Compound & Symmetry & Case & Functional & Remark & Volume per atom [Å³ per atom] & experimental value \\
\hline
rock salt AgCl & Fm$\bar{3}$m & uniaxial [001] strain of +1.6% & MACE-MPA-0 (machine-learned potential) & - & 22.3 & unstrained AgCl (Fm-3m): volume 21.33 Å³/atom (diffraction) \\
PdNi3Si4 & Pm & - & GFN1-xTB (tight binding) & doubtful: it relaxed to a cell whose proportions differ from the given one's by over 8% & 14.4 & - \\
BeReN$_{2}$ & P6$_{3}$/mmc & - & DFT (r2SCAN) & - & 8.3 & - \\
K$_{2}$WCl$_{6}$ & Fm$\bar{3}$m & (001) in-plane biaxial strain of +0.5% & SevenNet-0 (machine-learned potential) & - & 28.4 & - \\